- rock-salt LiCl in Fm-3m: r²SCAN (remark: doubtful) volume 16.8 Å³ per atom [measured: volume 17.00 Å³/atom (diffraction)]
- Ti3MoSi8 in Amm2: BLYP energy of formation -0.18 eV per atom
- VNiZn in Imm2: GGA-PBEsol volume 12.0 Å³ per atom
- GaZrTaO6 in P42nm, at 7.5 GPa: GGA-PBE volume 11.4 Å³ per atom
- Fe3Co2Mn in P4/mmm: GGA-PBEsol calculated band gap 0.00 eV
- ordered Mg0.5Zn0.5O in P3m1, ε = +1.6% along [0001], all other strain components zero: PBE+D3 hole mass (harmonic mean over directions) 0.960 m_e
- HfGeTi2O8 in Pmm2, strained +1.5% in shear between [010] and [001]: r2SCAN0 calculated smallest direct gap 4.986 eV
- MnFePt6 in P4/mmm: PET-OMat-S (machine-learned potential) bulk modulus 194 GPa
- ordered Hf0.5Zr0.5S2, nanosheet: optB86b-vdW ionization potential 6.56 eV
- HfS3 in P21/m, (001) in-plane biaxial strain of +3%: GW (G₀W₀@PBE) calculated smallest direct gap 2.069 eV [measured: HfS3 (monoclinic ZrSe3-type, P21/m): smallest direct gap 2.3 eV (nanostructure, UV-vis-NIR absorption)]
- CSi7 in P-4m2: GFN1-xTB (tight binding) volume 18.8 Å³ per atom
- NiFe in R-3m: EAM (force field) volume 11.3 Å³ per atom [measured: NiFe (P4/mmm): volume 11.49 Å³/atom (diffraction)]